r2SCAN+U predicts that KMoO3 (space group Pm-3m) (remark: the magnetic order is undecided) has a largest atomic moment of 0.51 μB, a magnetisation of 0.00 T, a size of the spin polarisation at Fermi level of 0.0 % and a lead of parallel spins over the best other order of -3 meV per magnetic atom.

r2SCAN+rVV10 predicts that RbCoBr3 (space group P6_3/mmc) has a largest atomic moment of 2.57 μB and a magnetisation of 0.00 T. Experiment gives it an ordered moment of 3.4 μB (for Co, 4.4 K).

r2SCAN gives Li2VSiO5 (space group P4/nmm) a largest atomic moment of 0.70 μB, a magnetisation of 0.13 T and a lead of parallel spins over the best other order of 0.0 meV per magnetic atom. Experimentally, it has an ordered moment of 0.63 μB (for V, at 1.44 K, by neutron diffraction, on a powder).

r2SCAN+U gives FeVReO7 (space group R3) (remark: the magnetic order is undecided) a largest atomic moment of 3.41 μB, a magnetisation of 0.25 T and a lead of parallel spins over the best other order of 0.1 meV per magnetic atom.